formula & symmetry & system & method & V/N [Å³ per atom] & experiment \\
\hline
Pb2TeS & Fmmm & - & LDA & 26.8 & - \\
WS2 & P63/mmc & +2.4% biaxial strain in the (0001) plane & GFN1-xTB (tight binding) & 17.8 & unstrained WS2 (P63/mmc): volume 17.68 Å³/atom (diffraction) \\
MgSnO2 & P4mm & at 2 GPa & r²SCAN+D3(BJ) & 16.0 & - \\
rhombohedral CoAg2O2 & R-3m, #166 & - & RPBE & 12.8 & - \\
orthorhombic SnTiSrBaO6 & Pmmm, #47 & at 5 gigapascals & PET-OMat-S+D3(BJ) (machine-learned potential) & 12.9 & - \\
trigonal Ti3Sr2BaO9 & P-3m1, #164 & +2% equibiaxial strain in (11-20) & rigid-ion Morse (force field) & 12.7 & - \\
monoclinic Ti5ZrN6 & C2/m, #12 & +2.4% [010] uniaxial strain & GGA-PBEsol & 9.9 & - \\
orthorhombic ScGeSbTe4 & F222, #22 & F222 ordered phase & GGA-PBEsol & 29.3 & - \\